Simulation summary

Calculations on Bi1 Nb1 O6 Pb2 (space group C2/m) (on the lattice of Ba2BiNbO6) with TPSSh yield a calculated band gap of 2.59 eV.
With optB88-vdW, we obtain for Nb2SiGeSe2 (space group P-4m2) a cell volume per atom of 19.5 Å³ per atom.
With r2SCAN, we obtain for Br4 I2 In1 Na1 Sr2 (space group P1) (at 0.5 GPa) (remark: without LO-TO splitting) a maximum zone-center phonon frequency (no LO-TO splitting) of 152 cm-1.
With r2SCAN, we obtain for As1 Bi1 O4 (space group Pbcn) a cell volume per atom of 13.2 Å³ per atom. As measured, As1 Bi1 O4 (P21/c) has a volume of 13.35 Å³/atom (diffraction).
With HLE16, we obtain for Be3 Cd2 Se7 Zn2 (space group R3m) a calculated band gap of 2.24 eV.
Calculations on HfTeSe (space group C2/m) with PET-OMat-S (machine-learned potential) (remark: doubtful: it includes the strain energy of another functional's geometry) yield an alloy formation enthalpy from the P-3m1 parent compounds HfSe2 and HfTe2 of 1.176 meV/atom.
Calculations on BaCu (space group Cmcm) with PBEsol yield a bulk resistivity at room temperature of 31.2 μΩ-cm.
Calculations on Mn1 Se2 (space group P6_3/mmc) (on the lattice of VSe2) with SCAN yield a magnetization M of 1.00 μ_B/atom. Experiment gives Mn1 Se2 (P-3m1) a saturation moment per atom of 1.3 μB (monolayer, film, approximate, MBE-grown on GaSe-seeded GaAs).